Q: What does r2SCAN+rVV10 give for LaPrCr2O6 (Pmc21) (remark: 4f moments left out)?
A: The largest site-resolved magnetic moment is 2.32 Bohr magnetons, the magnetisation μ0M is 0.00 T and the magnetic energy difference ΔE = E_other − EFM (lowest-energy other order) is -76 meV per magnetic atom.

Task: estimate the r2SCANh result for Sn7WO16 (R-3) (remark: the magnetic order is undecided).
Answer: largest site-resolved magnetic moment 0.87 Bohr magnetons, magnetisation μ0M 0.09 T and magnetic energy difference ΔE = E_other − EFM (lowest-energy other order) 1 meV per magnetic atom

Task: estimate the DFT (r2SCAN) result for Ni5(PO4)4 (P-1).
Answer: largest site-resolved magnetic moment 1.63 Bohr magnetons and magnetisation μ0M 0.36 T

Q: What does r2SCAN+U give for YCrTeO6 (P-31c)?
A: The largest site-resolved magnetic moment is 2.42 Bohr magnetons, the magnetisation μ0M is 0.00 T and the magnetic energy difference ΔE = E_other − EFM (lowest-energy other order) is -5 meV per magnetic atom.

Task: estimate the DFT (r2SCAN) result for MnPd12Cu6 (R-3).
Answer: largest site-resolved magnetic moment 4.15 Bohr magnetons, magnetisation μ0M 0.00 T, magnitude of the spin polarisation of the Fermi-level density of states 0.00 % and magnetic energy difference ΔE = E_other − EFM (lowest-energy other order) -9 meV per magnetic atom

Q: What does DFT (r2SCAN) give for Gd2HgO4 (C2/m) (remark: the magnetic order is undecided)?
A: The largest site-resolved magnetic moment is 6.85 Bohr magnetons, the magnetisation μ0M is 0.00 T and the magnetic energy difference ΔE = E_other − EFM (lowest-energy other order) is -3 meV per magnetic atom.

Q: What does DFT (r2SCAN) give for Cu3Mn(BrO3)6 (P-1) (remark: the magnetic order is undecided)?
A: The largest site-resolved magnetic moment is 4.07 Bohr magnetons, the magnetisation μ0M is 0.12 T and the magnetic energy difference ΔE = E_other − EFM (lowest-energy other order) is -5 meV per magnetic atom.

Q: What does DFT (r2SCAN) give for Ti3BiTe (P4/nmm)?
A: The largest site-resolved magnetic moment is 1.04 Bohr magnetons, the magnetisation μ0M is 0.00 T, the magnitude of the spin polarisation of the Fermi-level density of states is 0.00 % and the magnetic energy difference ΔE = E_other − EFM (lowest-energy other order) is -18 meV per magnetic atom.

Q: What does DFT (r2SCAN) give for Co3Sn5Ge (C2/m)?
A: The largest site-resolved magnetic moment is 0.91 Bohr magnetons, the magnetisation μ0M is 0.12 T, the magnitude of the spin polarisation of the Fermi-level density of states is 20 % and the magnetic energy difference ΔE = E_other − EFM (lowest-energy other order) is 15 meV per magnetic atom.

Q: What does DFT (r2SCAN) give for Fe4Rh3 (R-3m)?
A: The largest site-resolved magnetic moment is 3.14 Bohr magnetons, the magnetisation μ0M is 1.92 T, the magnitude of the spin polarisation of the Fermi-level density of states is 57 % and the magnetic energy difference ΔE = E_other − EFM (lowest-energy other order) is 62 meV per magnetic atom.

Task: estimate the DFT (r2SCAN) result for NbVCo (Amm2).
Answer: largest site-resolved magnetic moment 1.48 Bohr magnetons, magnetisation μ0M 0.00 T, magnitude of the spin polarisation of the Fermi-level density of states 0.00 % and magnetic energy difference ΔE = E_other − EFM (lowest-energy other order) -10 meV per magnetic atom

Task: estimate the r2SCAN+U result for Cs3PbCu4(SO4)8 (P1) (remark: the magnetic order is undecided).
Answer: largest site-resolved magnetic moment 1.01 Bohr magnetons, magnetisation μ0M 0.05 T and magnetic energy difference ΔE = E_other − EFM (lowest-energy other order) -7 meV per magnetic atom

Task: estimate the DFT (r2SCAN) result for Ti3Ag2 (I4/mmm).
Answer: largest site-resolved magnetic moment 1.17 Bohr magnetons, magnetisation μ0M 0.06 T, magnitude of the spin polarisation of the Fermi-level density of states 31 % and magnetic energy difference ΔE = E_other − EFM (lowest-energy other order) -87 meV per magnetic atom

Task: estimate the DFT (r2SCAN) result for U3Pt3Sn4 (I-43d).
Answer: largest site-resolved magnetic moment 2.33 Bohr magnetons, magnetisation μ0M 0.00 T, magnitude of the spin polarisation of the Fermi-level density of states 0.00 % and magnetic energy difference ΔE = E_other − EFM (lowest-energy other order) -68 meV per magnetic atom

Task: estimate the DFT (r2SCAN) result for Ba6Ir (Pnma) (remark: the magnetic order is undecided).
Answer: largest site-resolved magnetic moment 0.05 Bohr magnetons, magnetisation μ0M 0.02 T and magnitude of the spin polarisation of the Fermi-level density of states 7 %

Task: estimate the DFT (r2SCAN) result for Ti6In2O (C2/m).
Answer: largest site-resolved magnetic moment 0.51 Bohr magnetons, magnetisation μ0M 0.00 T, magnitude of the spin polarisation of the Fermi-level density of states 0.00 % and magnetic energy difference ΔE = E_other − EFM (lowest-energy other order) -19 meV per magnetic atom

Task: estimate the r2SCAN+U result for GaVO3 (P-1).
Answer: largest site-resolved magnetic moment 1.50 Bohr magnetons, magnetisation μ0M 0.00 T and magnetic energy difference ΔE = E_other − EFM (lowest-energy other order) -12 meV per magnetic atom

Q: What does r2SCAN+rVV10 give for ilmenite-type MnGeO3 (R-3)?
A: The largest site-resolved magnetic moment is 4.09 Bohr magnetons, the magnetisation μ0M is 0.00 T and the magnetic energy difference ΔE = E_other − EFM (lowest-energy other order) is -61 meV per magnetic atom.
Experiment gives it an ordered moment of 4.6 μB (for Mn, 4.2 K, time-of-flight neutron powder diffraction).

Q: What does r2SCAN+rVV10 give for weberite-type Gd3NbO7 (Cmcm) (remark: the magnetic order is undecided)?
A: The largest site-resolved magnetic moment is 6.87 Bohr magnetons, the magnetisation μ0M is 0.00 T and the magnetic energy difference ΔE = E_other − EFM (lowest-energy other order) is -3 meV per magnetic atom.

Q: What does DFT (r2SCAN) give for Mn3GaN (Pm-3m)?
A: The largest site-resolved magnetic moment is 3.15 Bohr magnetons, the magnetisation μ0M is 0.64 T, the magnitude of the spin polarisation of the Fermi-level density of states is 14 % and the magnetic energy difference ΔE = E_other − EFM (lowest-energy other order) is -109 meV per magnetic atom.
In the lab, it shows an ordered moment of 2.34 μB (cubic, for Mn, 4.2 K).

Task: estimate the DFT (r2SCAN) result for Ce2Ni12P7 (P-6) (remark: the magnetic order is undecided).
Answer: largest site-resolved magnetic moment 0.62 Bohr magnetons, magnetisation μ0M 0.06 T, magnitude of the spin polarisation of the Fermi-level density of states 16 % and magnetic energy difference ΔE = E_other − EFM (lowest-energy other order) 2 meV per magnetic atom

Q: What does r2SCAN+rVV10 give for Sr2BiFeS5 (Pnma)?
A: The largest site-resolved magnetic moment is 3.42 Bohr magnetons, the magnetisation μ0M is 0.00 T and the magnetic energy difference ΔE = E_other − EFM (lowest-energy other order) is -28 meV per magnetic atom.

Q: What does DFT (r2SCAN) give for Na2Ni2C12O12·2H2O (P21/c) (remark: the magnetic order is undecided)?
A: The largest site-resolved magnetic moment is 1.68 Bohr magnetons, the magnetisation μ0M is 0.13 T and the magnetic energy difference ΔE = E_other − EFM (lowest-energy other order) is 0.0 meV per magnetic atom.

Q: What does r2SCAN+rVV10 give for RuCdIn2 (P42/mnm)?
A: The largest site-resolved magnetic moment is 0.47 Bohr magnetons, the magnetisation μ0M is 0.08 T, the magnitude of the spin polarisation of the Fermi-level density of states is 24 % and the magnetic energy difference ΔE = E_other − EFM (lowest-energy other order) is 5 meV per magnetic atom.

Task: estimate the DFT (r2SCAN) result for Ga7Sn8WF40 (P-1) (remark: the magnetic order is undecided).
Answer: largest site-resolved magnetic moment 1.44 Bohr magnetons, magnetisation μ0M 0.04 T and magnetic energy difference ΔE = E_other − EFM (lowest-energy other order) 0.0 meV per magnetic atom

Q: What does r2SCAN+rVV10 give for Ga2CrTe4 (P-3m1) (remark: the magnetic order is undecided)?
A: The largest site-resolved magnetic moment is 3.59 Bohr magnetons, the magnetisation μ0M is 0.21 T, the magnitude of the spin polarisation of the Fermi-level density of states is 61 % and the magnetic energy difference ΔE = E_other − EFM (lowest-energy other order) is 2 meV per magnetic atom.

Task: estimate the revTPSS result for V12Ni (R-3m).
Answer: largest site-resolved magnetic moment 0.38 Bohr magnetons, magnetisation μ0M 0.07 T, magnitude of the spin polarisation of the Fermi-level density of states 16 % and magnetic energy difference ΔE = E_other − EFM (lowest-energy other order) 10 meV per magnetic atom

Task: estimate the DFT (r2SCAN) result for Li4Cr3Ti3V2O16 (Cm).
Answer: largest site-resolved magnetic moment 2.36 Bohr magnetons, magnetisation μ0M 0.25 T and magnetic energy difference ΔE = E_other − EFM (lowest-energy other order) -3 meV per magnetic atom

Q: What does DFT (r2SCAN) give for Ca5Ga2N4 (Cmce) (remark: the magnetic order is undecided)?
A: The largest site-resolved magnetic moment is 0.04 Bohr magnetons, the magnetisation μ0M is 0.04 T and the magnitude of the spin polarisation of the Fermi-level density of states is 69 %.

Task: estimate the DFT (r2SCAN) result for MnIn24Si23O72 (P312) (remark: the magnetic order is undecided).
Answer: largest site-resolved magnetic moment 2.46 Bohr magnetons and magnetisation μ0M 0.02 T

Task: estimate the DFT (r2SCAN) result for Ta4C5 (I4/m) (remark: the magnetic order is undecided).
Answer: largest site-resolved magnetic moment 0.23 Bohr magnetons, magnetisation μ0M 0.00 T, magnitude of the spin polarisation of the Fermi-level density of states 0.00 % and magnetic energy difference ΔE = E_other − EFM (lowest-energy other order) -3.6 meV per magnetic atom

Task: estimate the DFT (r2SCAN) result for TiNiGa (P-62m) (remark: the magnetic order is undecided).
Answer: largest site-resolved magnetic moment 0.20 Bohr magnetons, magnetisation μ0M 0.10 T, magnitude of the spin polarisation of the Fermi-level density of states 55 % and magnetic energy difference ΔE = E_other − EFM (lowest-energy other order) 2 meV per magnetic atom